crystal  case  measured  method  calculated minimum direct energy gap [eV]
β-silicon nitride  +3% strain along [11-20], no Poisson relaxation  unstrained Si3N4 (Fd-3m): band gap = 4.85 eV (powder, soft X-ray emission and absorption)  GFN1-xTB (tight binding)  4.846